Calculated properties

Q: What does r²SCAN+D4 give for Si4H9Cl5 (space group P1, no. 1)?
A: The volume per atom is 18 A^3/atom.

Task: estimate the r²SCAN result for MgFe2O4 (space group R3m, no. 160).
Answer: volume per atom 11 A^3/atom
When MgFe2O4 (P4122) is measured, the volume is 9.98 Å³/atom (diffraction).